Computed values

According to DFT-LDA, PtPdSe2S2 (P21/c, No. 14) (+1.6% (001) biaxial strain, out-of-plane dimension fixed) has a hole mass (harmonic mean over directions) of 0.713 m_e.
At the DFT-LDA level, TeSe5 (C2, No. 5) shows a calculated smallest direct gap of 0.270 eV.
At the AM05 level, MnFeNi2 (Pmmm, No. 47) shows a density of states within about 0.4 eV of the Fermi level of 0.973 states/eV per atom and a largest spin moment on one atom of 2.844 μB.
According to DFT (PBEsol), ordered Si1.5Ge0.5C (Pmm2, No. 25) (+1.6% (010) biaxial strain, out-of-plane dimension fixed) has a density of states within about 0.4 eV of the Fermi level of 0.147 states/eV per atom.
According to DFT-LDA, ordered Sn0.5Ge0.25Si0.25 (P3m1, No. 156) (-0.75% (0001) biaxial strain) has an energy relative to the unstrained cell of 1.417 meV/atom and a mean in-plane stress, positive in tension of -1.147 GPa.
At the DFT (PBEsol) level, BaPd2CS (P4mm) shows a density of 7.341 g/cm³, a mean distance to the nearest neighbour of 2.423 Å, a lattice constant a of 3.821 Å, a lattice constant c of 6.106 Å and a mean distance from the S site to its 5 nearest neighbours of 2.653 Å.
At the PBE+D3(BJ) level, CdI2-type TiTe2 shows a volume of 25.1 Å³ per atom. Experimentally, TiTe2 (P-3m1) has a volume of 26.76 Å³/atom (diffraction).
According to DFT (PBE), Pd3As (I-4) (+2% biaxial strain in the (001) plane) has a density of states within about 0.4 eV of the Fermi level of 0.440 states/eV per atom.
According to DFT (PBEsol), Sr2InTaO6 (I4/m) has a volume of 13.4 Å³ per atom. In experiments on it, the volume is 13.68 Å³/atom (diffraction).
According to RPBE, ordered Hf0.25Zr0.75N (P4/mmm, No. 123) (+2.4% (001) biaxial strain, out-of-plane dimension fixed) has a density of states at the Fermi level of 0.327 states/eV per atom.
According to DFT (PBEsol), Na6GeS (P-6m2, No. 187) (at p = 1 GPa) has a volume of 24.1 Å³ per atom.
According to PET-MAD-S 1.6+D3(BJ) (machine-learned potential), YNbO4 (I-4m2, No. 119) has a volume of 14.6 Å³ per atom. Experiment gives YNbO4 (C2/c) a volume of 12.36 Å³/atom (diffraction).
According to rigid-ion Morse (force field), cubic BaTiO3 (Pm-3m, No. 221) has a volume of 12.8 Å³ per atom. As measured, it has a volume of 13.61 Å³/atom (diffraction).
According to DFT-LDA, InAl3PAs3 (Pm, No. 6) (-2.4% [001] uniaxial strain) has a mean electron mass of 0.27 electron masses.
At the SevenNet-l3i5 (machine-learned potential) level, Hf3Zr2O4N (R3m, No. 160) (remark: without LO-TO splitting) shows a top optical phonon of 746 cm⁻¹.
At the rVV10 level, molysite (FeCl3) (R-3) (remark: not the ground state) shows a volume of 23.2 Å³ per atom. As measured, it has a volume of 23.04 Å³/atom (diffraction).